| Compound | Space group | System | Functional | Remark | Calculated bandgap energy [eV] | experiment |
|---|---|---|---|---|---|---|
| kotulskite (PdTe) | P63/mmc | +3.38% shear strain between [0001] and [1-100] | r2SCAN | - | 0.0 | unstrained PdTe (P63/mmc): band gap 0 eV (a metal, no gap) |
| AgAuCu3In | P3m1 | - | HSEsol | - | 0.0 | - |
| NaGaW2O8 | P-3m1 | - | HSE06 | - | 6.2 | - |
| CoNiFe6 | Cmmm | strained +2.25% in shear between [010] and [100] | r2SCAN | - | 0.0 | - |
| CBr2Te4 | Pna2_1 | - | r2SCAN+rVV10 | - | 1.0 | - |
| SrPd2Si2 | P4/nmm | +3.38% shear strain between [001] and [110] | AM05 | - | 0.0 | - |
| Hf3TiS8 | R-3m | - | r2SCAN+SOC | - | 0.7 | - |
| Ga5Al3Te3Se5 | P3m1 | at p = 1 GPa | GW (G0W0 from r2SCAN) | - | 1.4 | - |
| Y2O2Te | I4/mmm | +2% biaxial strain in (110), no Poisson relaxation | HSE06 | - | 1.6 | - |
| AgBiS | P1 | at p = 8 GPa | HSE06 | - | 0.0 | - |
| Hf2NbMo3 | R-3m | - | LDA (VWN)+SOC | - | 0.0 | - |
| wurtzite GaAs | - | - | MN15 | - | 2.7 | GaAs (F-43m): band gap 1.43 eV (bulk) |
| RbNbI5Cl | P1 | - | evGW0@r2SCAN | - | 1.9 | - |
| Pb6S2SeTe3 | C2/m | +1.5% biaxial strain in the (001) plane | r2SCAN | - | 0.8 | - |
| BaSrMg2Si2 | P4mm | uniaxially strained by -3.6% along [100] | PBEsol | - | 0.0 | - |
| Li2MgHgF6 | P4/mmm | - | PBEsol+D3(BJ) | doubtful: the gap is so narrow that the bands may be crossed or inverted | 0.1 | - |